Task: estimate the r2SCAN result for monoclinic CuLi6N3 (space group P2/c, #13).
Answer: magnetic moment per atom 0.00 μB/atom

Q: What does r2SCAN give for tetragonal TlPdLi2 (space group I4/mmm, #139)?
A: The magnetic moment per atom is 0.00 μB/atom.

Task: estimate the r2SCAN result for rhombohedral Cd3LuCsTe5 (space group R3m, #160).
Answer: magnetic moment per atom 0.00 μB/atom

Q: What does PBE give for hexagonal WTa2C (space group P6_3/mmc, #194)?
A: The magnetic moment per atom is 0.00 μB/atom.

Q: What does r2SCAN+rVV10 give for rhombohedral Tl2IBr (space group R-3m, #166)?
A: The magnetic moment per atom is 0.00 μB/atom.

Q: What does r2SCAN give for cubic VRbF6 (space group Fm-3m, #225)?
A: The magnetic moment per atom is 0.00 μB/atom.

Task: estimate the r2SCAN result for tetragonal TaGdGe (space group P4/nmm, #129).
Answer: magnetic moment per atom 2.57 μB/atom

Q: What does r2SCAN give for orthorhombic CdNaCsO2 (space group Pnma, #62)?
A: The magnetic moment per atom is 0.00 μB/atom.

Task: estimate the r2SCAN+rVV10 result for rhombohedral BiEu2NaO6 (space group R3, #146).
Answer: magnetic moment per atom 1.20 μB/atom

Task: estimate the r2SCAN result for orthorhombic CrNa2As (space group Cmcm, #63).
Answer: magnetic moment per atom 0.00 μB/atom

Task: estimate the r2SCAN result for tetragonal PtCo2TiH (space group P4/mmm, #123).
Answer: magnetic moment per atom 0.19 μB/atom

Q: What does r2SCAN+rVV10 give for tetragonal FeNaSb (space group P4/nmm, #129)?
A: The magnetic moment per atom is 0.00 μB/atom.

Q: What does r2SCAN give for Ce2AsO2 (space group P63/mmc)?
A: The magnetic moment per atom is 0.00 μB/atom.

Q: What does r2SCAN give for tetragonal OsMnSr2O6 (space group I-4, #82) (remark: the magnetic order is undecided)?
A: The magnetic moment per atom is 0.40 μB/atom.

Q: What does r2SCAN give for tetragonal yttrium selenide fluoride (space group I4/mmm, #139)?
A: The magnetic moment per atom is 0.00 μB/atom.

Task: estimate the r2SCAN result for hexagonal Rh6LiSi4 (space group P-6m2, #187).
Answer: magnetic moment per atom 0.00 μB/atom

Task: estimate the r2SCAN+D4 result for tetragonal silver(I) iodide (space group P4/nmm, #129).
Answer: magnetic moment per atom 0.00 μB/atom

Task: estimate the r2SCAN+rVV10 result for LaAuS (space group Pnma).
Answer: magnetic moment per atom 0.00 μB/atom

Q: What does r2SCAN+U give for tetragonal OsCrSr2O6 (space group P4/mbm, #127)?
A: The magnetic moment per atom is 0.00 μB/atom.
As measured, OsCrSr2O6 (R-3) has a saturation moment per atom of 0.022 μB (polycrystal, 4.5 K, vibrating-sample magnetometry up to 35 T).

Task: estimate the r2SCAN+U result for tetragonal FeLi2F4 (space group P4_1, #76) (remark: the magnetic order is undecided).
Answer: magnetic moment per atom 0.57 μB/atom

Q: What does PBE give for monoclinic Sr3BrCl2F3 (space group C2/m, #12)?
A: The magnetic moment per atom is 0.00 μB/atom.

Task: estimate the r2SCAN+rVV10 result for RbGeIO6 (space group P312).
Answer: magnetic moment per atom 0.00 μB/atom

Task: estimate the r2SCAN result for Li2SiF6 (space group P312).
Answer: magnetic moment per atom 0.00 μB/atom

Task: estimate the r2SCAN result for τ-Co21Ta2B6 (remark: the magnetic order is undecided).
Answer: magnetic moment per atom 0.86 μB/atom